Calculated properties

VTe2 in Pa-3 | DFT (r2SCAN) | magnetic moment: 1.00 μB/atom
LaAgN in No. 129 | MACE-MPA-0 (machine-learned potential) (remark: doubtful: it relaxed to a cell whose proportions differ from the given one's by over 8%) | volume: 24.6 Å³/atom
Hf3NbC2N2 in No. 160, using the Ti3NbC2N2 cell parameters | DFT (r2SCAN) | theoretical band gap: 0.00 eV
Ce2Pt4ZnSn3 in P-4m2 | SOGGA11 | magnetic moment: 0.15 μB/atom
SrPb2SnTe3S in No. 6, using the CaPb2SnTe3S cell parameters | DFT (r2SCAN) | theoretical smallest direct gap: 0.978 eV
FeGaIn in No. 47, NM calculation | WC | density of states within about 0.4 eV of the Fermi level: 0.781 states/eV per atom
Cu2Mo2O7 in No. 2 | PBE0-1/3 | elastic Debye temperature: 257.3 K
Pb2Mo2NO5 in No. 123 | DFT (LDA) | density of states within about 0.2 eV of the Fermi level: 0.273 states/eV per atom
Mg6MnO8 in No. 225, -0.5% uniaxial strain parallel to [001] | hybrid DFT (HSE06) | magnetic moment: 0.20 μB/atom
Mo3Te2S2 in No. 12 | DFT-PBEsol | theoretical band gap: 0.00 eV
ZrV2WN2 in No. 119 | HSE12s | theoretical band gap: 0.00 eV
Zr6PdSe2 in No. 189 | DFT (r2SCAN) | elastic constant C33: 190.3 GPa | elastic constant C44: 67.44 GPa | Poisson's ratio (Hill average): 0.292 | longitudinal speed of sound in a polycrystal: 5.281 km/s | transverse speed of sound in a polycrystal: 2.861 km/s | elastic Debye temperature: 349.4 K
CaYSe2 in No. 123 | DFT-PBEsol | bulk modulus: 70 GPa
FeIn3 in No. 136 | SCAN (remark: doubtful: it includes the strain energy of another functional's geometry) | formation energy: 0.07 eV/atom
RuNb3 in P21/m | DFT (r2SCAN) | density of states within about 0.2 eV of the Fermi level: 0.624 states/eV per atom
Nb5Fe4Au in No. 123 | DFT-PBEsol | density of states within about 0.2 eV of the Fermi level: 0.960 states/eV per atom | spin polarisation near the Fermi level: 31.94 % | largest spin moment on one atom: 1.034 μB
C4Cl4S3 in No. 2, biaxial ε_∥ = +1.5%, (001) plane | r2SCAN+rVV10 | volume: 20.9 Å³/atom [experiment: unstrained C4Cl4S3 (P-1): volume 21.18 Å³/atom (180 K, diffraction)]
Zr6N in No. 162 | SevenNet-0 (machine-learned potential) (remark: without LO-TO splitting) | highest zone-center phonon: 446 cm-1
VCoFe in P4/nmm | DFT (LDA) | volume: 10.9 Å³/atom
Ge2TiSiO8 in No. 47 | DFT (LDA) | electron effective mass: 0.87 m_e
Tl2MnFCl3 in No. 71 | DFT-PBEsol (remark: not the ground state) | hole mass (harmonic mean over directions): 0.800 m_e | shear modulus (Hill average): 7.79 GPa | Young's modulus (Hill average): 21.70 GPa | largest spin moment on one atom: 4.188 μB | Poisson's ratio (Hill average): 0.393 | longitudinal speed of sound in a polycrystal: 2.752 km/s
In3O in No. 182 | WC | density of states within about 0.2 eV of the Fermi level: 0.223 states/eV per atom
NpNi2 in Fd-3m | DFT-PBEsol | density: 14.20 g/cm³ | mean distance to the nearest neighbour: 2.588 Å | lattice constant a: 6.922 Å | mean distance from the Ni site to its 6 nearest neighbours: 2.447 Å [experiment: a = 7.098 Å (Laves phase, polycrystal)]
SrHOI in C2/m | PBE0-1/3 | theoretical band gap: 6.19 eV